First-principles data

[B3PW91] Al3In4P6Sb [R3m, No. 160]: calculated smallest direct gap = 1.512 eV
[DFT (PBEsol)] Bi2SnZn [Pmmn, No. 59], -1% uniaxial strain parallel to [001]: density of states within about 0.2 eV of the Fermi level = 0.476 states/eV per atom, energy relative to the unstrained cell = 0.296 meV/atom, uniaxial stress, positive in tension = -0.312 GPa
[hybrid DFT (HSE06)] GaIn2BNP3 [P1, No. 1], (010) plane strained biaxially by -1%: longest distance from In to its first shell of neighbours = 2.653 Å, strain normal to the (010) plane = 0.671 %
[DFT (r2SCAN)] Zn2Cu2Mg3P4 [P-3m1, No. 164], -1.6% uniaxial strain parallel to [11-20]: density of states within about 0.4 eV of the Fermi level = 0.054 states/eV per atom, energy relative to the unstrained cell = 1.776 meV/atom, uniaxial stress, positive in tension = -2.243 GPa
[DFT (PBEsol)] AlIrO4 [Pmmm, No. 47], Pmmm ordered phase, 50% dissimilar pairs: density of states within about 0.4 eV of the Fermi level = 0.396 states/eV per atom, spin polarisation near the Fermi level = -2.84 %, shear modulus (Hill average) = 113.2 GPa, Young's modulus (Hill average) = 294.7 GPa, highest zone-centre vibration of the computed cell = 792.4 cm⁻¹, largest spin moment on one atom = 0.204 μB
[DFT (PBEsol)] Ga3PtCd3Ge2 [P-62m, No. 189], 3 GPa (remark: doubtful): density of states within about 0.2 eV of the Fermi level = 0.420 states/eV per atom
[DFT (r2SCAN)] FeNi9Li2 [P4/mmm]: density = 7.761 g/cm³, mean distance to the nearest neighbour = 2.463 Å, lattice constant a = 3.504 Å, lattice constant c = 10.42 Å, mean distance from the Li site to its 12 nearest neighbours = 2.471 Å
[DSH] C20H12Cl2N4O4 [Cc, No. 9]: calculated smallest direct gap = 3.704 eV
[DFT (LDA)] 2H-NbSe2 [P63/mmc, No. 194] (remark: doubtful: a label or description may not fit the structure that was computed): energy of formation = -0.90 eV per atom
[rSCAN] BaSbO3 [C2/m, No. 12], fixed BaBiO3 cell: calculated smallest direct gap = 2.078 eV [experiment: unstrained BaSbO3 (breathing-distorted cubic perovskite, Fm-3m): smallest direct gap = 2.54 eV (powder, 300 K, diffuse reflectance spectroscopy)]
[DFT (r2SCAN)] GaAu2RhSc4 [R-3m, No. 166], 4.5 GPa: density of states within about 0.2 eV of the Fermi level = 0.577 states/eV per atom
[DFT (LDA)] Po3Sb2 [R-3m, No. 166]: volume = 33.4 Å³ per atom
[DFT (r2SCAN)] CrLiTe2 [R-3m, No. 166]: volume = 29.3 Å³ per atom
[MS-PBEl] ZnCrHf2 [P4/mmm, No. 123]: density of states within about 0.2 eV of the Fermi level = 1.001 states/eV per atom, mean Fermi velocity = 3.033 10⁵ m/s
[DFT (r2SCAN)] Sn2CoNiSr [P4/nmm, No. 129], (001) plane strained biaxially by +0.5%: volume = 20.7 Å³ per atom
[DFT (LDA)] Sn8TeSe7 [Cm]: mean electron mass = 0.21 electron masses
[r²SCAN-L] In5NAs4 [I4/mmm, No. 139]: density of states within about 0.2 eV of the Fermi level = 0.478 states/eV per atom
[DFT (r2SCAN)] ordered Cd0.6Hg0.4Se0.8Te0.2 [R3m, No. 160]: shear modulus (Hill average) = 14.10 GPa, Young's modulus (Hill average) = 38.52 GPa, elastic constant C11 = 71.55 GPa, elastic constant C12 = 38.59 GPa, elastic constant C13 = 33.94 GPa, elastic constant C33 = 76.47 GPa
[DFT (PBEsol)] GaCo4 [I4/m, No. 87], (001) plane strained biaxially by -3.6%: density of states within about 0.2 eV of the Fermi level = 1.311 states/eV per atom, spin polarisation near the Fermi level = -64.13 %, largest spin moment on one atom = 1.306 μB, magnetocrystalline anisotropy (positive for an easy axis) = 0.149 meV/atom, magnetocrystalline anisotropy per volume (positive for an easy axis) = 2.268 MJ/m³, orbital moment of the most magnetic element = 0.067 μB
[DFT (LDA)] RbKLiP [P63mc] (remark: doubtful: it relaxed to a cell whose proportions differ from the given one's by over 8%): calculated band gap = 0.71 eV
[SOGGA] Mn2Ca3N4 [C2/m, No. 12], non-spin-polarized: density of states within about 0.4 eV of the Fermi level = 0.518 states/eV per atom
[DFT (r2SCAN)] AlAgS2 [Amm2, No. 38]: lattice constant a = 8.038 Å, lattice constant b = 7.651 Å, lattice constant c = 11.00 Å, density = 3.909 g/cm³, mean distance to the nearest neighbour = 2.302 Å [experiment: AlAgS2 (chalcopyrite, I-42d): density = 3.94 g/cm³]
[DFT (PBEsol)] Ti7MnB8 [Cm]: volume = 10.0 Å³ per atom
[DFT (PBEsol)] Pt3CuAu2La2 [Cm, No. 8], (001) plane strained biaxially by -1.2%: energy relative to the unstrained cell = 2.678 meV/atom, mean in-plane stress, positive in tension = -1.741 GPa